Within GGA-PBEsol, the (100) surface of Fe3PtNi2 (C2/m) (11.5 Å film) is found to have a surface energy γ of 2.6 J/m2.
The (11-20) surface plane of PdLi (P-6m2) (t_film = 6.9 Å) was studied in GGA-PBEsol, where its nearest-neighbor distance averaged over all atoms equals 2.580 Å, its film thickness measured between the outermost atomic centers equals 6.020 Å and its minimum nearest-neighbour distance equals 2.495 Å.
Within GGA-PBE, PbCdNa2 (F-43m) is found to have an electronic density of states near the Fermi level (within about 0.2 eV) of 0.220 states/eV per atom and an average band velocity magnitude at EF of 6.871 10⁵ m/s.
Within GLLB-SC, the (010) surface plane of ordered GeS0.5Te0.5 (Cm) (t_film = 4.0 Å) is found to have a calculated electronic band gap of 2.0 eV.
Within GGA-PBE, the (110) surface plane of VTiGe4 (F222) (t_film = 6.5 Å) is found to have an electronic density of states near the Fermi level (within about 0.2 eV) of 0.653 states/eV per atom.
ordered Sn0.25Si0.25Ge0.5 (P-4m2) was studied in GGA-PBEsol, where its unit-cell edge length a equals 4.109 Å and its unit cell dimension c equals 5.852 Å.
Within PBE+D3(BJ), neutral V_Se (site 5 of 6) in ordered Sb2Se1.5Te1.5 (Pm) (supercell size: 40 atoms) is found to have an average outward displacement of the defect's nearest neighbors of -0.213 Å and a maximum host-atom displacement of 0.272 Å.
Within r²SCAN, C49 titanium disilicide (Cmcm) is found to have an atomic volume of 14 Å³/atom. Experiment gives TiSi2 (Fddd) a volume of 14.14 Å³/atom (diffraction).
Na3Cl2I (P-3m1) was studied in GGA-PBEsol, where its orientationally averaged effective hole mass (harmonic average) equals 0.761 m_0.
The (100) surface plane of Zr4CP4 (I4/mmm) (t_film = 4.6 Å) was studied in HSE06+D3(BJ), where its electron affinity (EA) equals 3.4 eV.
Within revPBE, the (110) surface plane of B2 cesium chloride (t_film = 17.3 Å) (remark: doubtful: it includes the strain energy of another functional's geometry) is found to have a surface energy γ of 0.1 J/m2.
Within GGA-PBEsol, ordered K0.2Na0.8Cl (Immm) is found to have a unit-cell edge length a of 4.030 Å, a length of lattice vector b of 5.809 Å and a unit cell dimension c of 20.32 Å.
The (11-20) surface of L11 CuNi (R-3m) (5.0 Å film) was studied in GGA-PBE (remark: doubtful), where its electronic density of states near the Fermi level (within about 0.2 eV) equals 1.382 states/eV per atom.
Within PBE+D3(BJ), a two-dimensional (2D) nanosheet of 2H-tin disulfide (P-3m1) (layer count 4) is found to have an electron affinity (EA) of 5.2 eV. Measurements on SnS2 (P-3m1) find an electron affinity of 4.16 eV (single crystal, 300 K, slight surface contamination, possible band bending, XPS and IPES).
Within GGA-PBEsol, the (010) surface of SrSnS2 (P21/c) (5.8 Å film) is found to have a surface energy γ of 0.3 J/m2.
Within r²SCAN+rVV10, a two-dimensional (2D) nanosheet of WNbSe4 (C2/m) (layer number N = 1) is found to have an electronic density of states near the Fermi level (within about 0.2 eV) of 0.529 states/eV per atom.